ordered Cd0.5Zn0.5S0.5Se0.5 (P3m1); DFT (PBE); cell volume per atom: 25 Å3/atom
Ta2Hf (Fd-3m), in the unit cell of HfV2; WC; DOS near E_F (about ±0.2 eV): 1.328 states/eV per atom
ordered Cd3P0.5As1.5 (R-3m); r2SCAN meta-GGA; formation energy per atom: 0.0 eV atom⁻¹
L12 GaFe3, under biaxial strain of +1.5% in the (001) plane; DFT (PBEsol); DOS near E_F (about ±0.2 eV): 0.506 states/eV per atom; mean Fermi velocity ⟨v_F⟩: 2.686 10⁵ m/s; spin polarization around the Fermi energy: -16.30 %; highest spin moment of any atom: 2.339 μ_B; strain energy per atom: 1.104 meV/atom; average in-plane stress (tensile positive): 1.063 GPa; vs experimental value: unstrained GaFe3 (Fm-3m): ordered moment 1.7 μB (for Fe)
ordered Zr0.75Ti0.25Zn2 (R3m), +2.25% uniaxial deformation along [0001]; r2SCAN meta-GGA; DOS near E_F (about ±0.4 eV): 0.967 states/eV per atom; strain energy per atom: 3.473 meV/atom; uniaxial normal stress (compression negative): 3.280 GPa
Sn2HfBa3O9 (P4/mmm), under biaxial strain of -1% in the (001) plane; HSE06@PBE; calculated smallest direct gap: 3.563 eV
Sb2AlFeO6 (Pmm2), in the unit cell of Sb2RuFeO6; LAK; highest spin moment of any atom: 4.056 μ_B
Li3PS4 (I-42m), under biaxial strain of +0.75% in the (110) plane; DFT (PBE); strain energy per atom: 0.316 meV/atom; average in-plane stress (tensile positive): 0.376 GPa
ZnTe (P6422); DFT (PBE); calculated energy band gap: 0.3 eV; vs experimental value: ZnTe (F-43m): band gap 2.26 eV (bulk)
NiCo3Si8 (Pm-3m), pressure: 4 GPa; DFT (PBE); DOS near E_F (about ±0.4 eV): 0.291 states/eV per atom
ordered In0.5Ga0.5P (P3m1); PET-OMAD-S (machine-learned potential); G_VRH: 34.54 GPa; Young's modulus E in the Hill approximation: 88.88 GPa; C11: 114.9 GPa; C12: 49.76 GPa; C13: 36.87 GPa; C33: 149.2 GPa
PbGe5C2 (P3m1), pressure: 1 GPa; GFN1-xTB (tight binding); DOS near E_F (about ±0.4 eV): 0.176 states/eV per atom
ZrCS (C2/m); DFT (PBE); cell volume per atom: 15 Å3/atom
Ca2TiNbO6 (P4/mmm), on the lattice of Sr2TiNbO6; rVV10; calculated energy band gap: 0.0 eV
AlB2 (P6/mmm), under biaxial strain of -4.5% in the (0001) plane; DFT (PBEsol); lowest ω_opt(Γ) (< 0 if imaginary): 345.8 cm-1
MoW2TaP4 (Cm); PET-OMAD-S (machine-learned potential); formation energy per atom: -0.7 eV atom⁻¹
ordered Sc0.25Al0.75N (Pm-3m); r2SCAN meta-GGA; cell volume per atom: 9 Å3/atom
Ba3HfZrSnO9 (Amm2); MACE-MPA-0 (machine-learned potential) (remark: without LO-TO splitting); top zone-centre optical mode: 710 cm-1
ordered K3Ta0.5Nb0.5O8 (C2), under biaxial strain of -1% in the (001) plane; DFT (PBE); cell volume per atom: 16 Å3/atom
Fe3CoPd8 (P2/m); DFT-LDA; avg. NN distance at the Pd site (12 neighbors): 2.663 Å
ordered Ge0.125Si0.875 (Amm2); GFN1-xTB (tight binding); cell volume per atom: 22 Å3/atom
GaSe (I4/mcm), +2.4% uniaxial deformation along [110]; r2SCAN meta-GGA; unit cell dimension a: 7.863 Å; lattice constant c: 6.246 Å; mass density: 5.118 g/cm^3; average nearest-neighbor distance: 2.602 Å; d_min(Ga–first shell): 2.425 Å; maximum first-shell Ga–neighbour separation r_max: 3.343 Å; vs experimental value: unstrained GaSe (hexagonal, layered): density 5.03 g/cm³
ScBa2NbO6 (P4/mmm), +0.8% biaxial strain in the (001) plane; r2SCAN meta-GGA; unit cell dimension a: 4.149 Å; lattice constant c: 8.265 Å; mass density: 5.935 g/cm^3; average nearest-neighbor distance: 2.181 Å; d_min(Sc–first shell): 2.074 Å; maximum first-shell Sc–neighbour separation r_max: 2.200 Å
bcc Ti; DFT (PBE) (remark: doubtful: the cell is unstable against strain in DFT); C11: 90.22 GPa; C12: 115.9 GPa; C44: 39.86 GPa
Co2Ho2Si (Fdd2); DFT (PBE); formation energy per atom: -0.5 eV atom⁻¹
greenockite (CdS), under biaxial strain of -1.2% in the (11-20) plane; DFT-LDA; harmonic mean of the directional hole effective masses: 0.307 m0; strain energy per atom: 1.982 meV/atom; average in-plane stress (tensile positive): -1.000 GPa; vs experimental value: unstrained CdS (wurtzite, P63mc): hole mass 0.8 m_e
Si3Sb4 (P63); SevenNet-0 (machine-learned potential); cell volume per atom: 33 Å3/atom
Cu2FeGeSe4 (I-42m); SevenNet-l3i5 (machine-learned potential); cell volume per atom: 22 Å3/atom
Cu7InO4 (C2/m); DFT-LDA; calculated smallest direct gap: 0.590 eV
AlBN2 (P3m1), under biaxial strain of +3% in the (0001) plane; PW91; calculated energy band gap: 4.5 eV
NbP (I41md), under biaxial strain of +1.5% in the (100) plane; DFT (PBE); calculated energy band gap: 0.0 eV; vs experimental value: unstrained NbP (non-centrosymmetric tetragonal, I41md): band gap 0 eV (metallic, no gap)
InLuN2 (P4/mmm); TPSS; DOS near E_F (about ±0.2 eV): 0.026 states/eV per atom